Calculated properties

With PET-OMat-S (machine-learned potential), we obtain for Pb2SSe (space group #156) an elastic constant C11 of 48.31 GPa, an elastic constant C12 of 50.59 GPa, an elastic constant C13 of 9.07 GPa, an elastic constant C33 of 49.31 GPa and an elastic constant C44 of 10.69 GPa.

Calculations on Fe4Pd2PtNi (space group #12) with EAM (force field) yield a volume of 13 Å³ per atom.

With rSCAN, we obtain for LaRhGa3 (space group #107) a calculated band gap of 0.0 eV.

With DFT-LDA, we obtain for Ba3Si2 (space group #96) (remark: doubtful) a mean electron effective mass of 0.90 electron masses.

Calculations on wurtzite aluminium nitride (+2% uniaxial strain along [11-20], other dimensions held) with DFT-LDA (remark: without LO-TO splitting) yield a highest zone-center phonon frequency of 718 cm⁻¹. Measurements on AlN (F-43m) find a highest zone-centre phonon of 646 cm⁻¹ (film, infrared spectroscopic ellipsometry).

With GFN1-xTB (tight binding), we obtain for PbSi9 (space group #82) a calculated smallest direct gap of 0.597 eV.

With revPBE, we obtain for Ag2MnSnS4 (space group #121) (+2% biaxial strain in the (001) plane, other dimensions held) a largest spin moment on one atom of 4.127 μB.

With PW91, we obtain for TaNb3As2P2 (space group #8) (-2.4% uniaxial strain along [010], other dimensions held) a calculated band gap of 0.0 eV.

Calculations on SiO2 (silicon dioxide) (space group #46) (-2% uniaxial strain along [100]) with PET-OMAD-S (machine-learned potential) yield a volume of 18 Å³ per atom. When unstrained SiO2 (P3121) is measured, the volume is 12.58 Å³/atom (diffraction).

With DFT (PBEsol), we obtain for rock-salt magnesia a volume of 9 Å³ per atom. Experimentally, it has a volume of 9.34 Å³/atom (diffraction).

With SevenNet-l3i5 (machine-learned potential), we obtain for Sn2Ge5Se7 (space group #12) (-3% uniaxial strain along [001]) an energy relative to the unstrained cell of 3.145 meV/atom and a uniaxial stress, positive in tension of -1.339 GPa.

With DFT (PBEsol), we obtain for MgZnAsF (space group #156) (at 2 GPa) a lowest optical phonon at the zone centre (negative if imaginary) of -120.1 cm⁻¹.

With EAM (force field), we obtain for FePtCo (space group #156) (remark: without LO-TO splitting) a highest zone-center phonon frequency of 274 cm⁻¹.

Calculations on SrAl2TiO6 (space group #44) (-3% biaxial strain in the (010) plane, other dimensions held) with rigid-ion Morse (force field) yield an energy relative to the unstrained cell of 27.79 meV/atom and a mean in-plane stress, positive in tension of -15.34 GPa.

With DFT (PBEsol), we obtain for ScAlIn2O6 (space group R3) (-4.5% uniaxial strain along [0001]) a mean electron effective mass of 0.33 electron masses.

Calculations on MgZn5S4Te2 (space group #156) (+3% biaxial strain in the (0001) plane) with PET-OMAD-S (machine-learned potential) yield a volume of 24 Å³ per atom.